Simulation summary

* Rb₃Y₂As₃O₁₂ (C2/c, no. 15): DD-RSH-CAM with spin-orbit coupling calculated electronic band gap 8.3 eV
* Ge2SeS (P21/m): HSE06 hybrid DFT calculated electronic band gap 1.5 eV [lab value: Ge2SeS (alloy, Pnma): band gap = 1.38 eV (polarised absorption and photoreflectance)]
* Cr₃MgSe₄ (Pm3̄m, no. 221): r2SCAN meta-GGA calculated electronic band gap 0.0 eV
* LaTh4N5 (I4/m): r2SCAN meta-GGA calculated electronic band gap 0.0 eV
* MoF₅ (molybdenum(V) fluoride) (C2/m, no. 12): r²SCAN+U+rVV10 calculated electronic band gap 1.6 eV
* Th₅CdS₄ (R3̄m, no. 166): HSE06 hybrid DFT calculated electronic band gap 0.0 eV
* Ga₃BiO₆ (Pbcm, no. 57): r²SCAN+rVV10 calculated electronic band gap 3.8 eV
* Sr₂GaTaO₆ (strontium gallium tantalate) (I4/m, no. 87): HSE06 hybrid DFT calculated electronic band gap 5.7 eV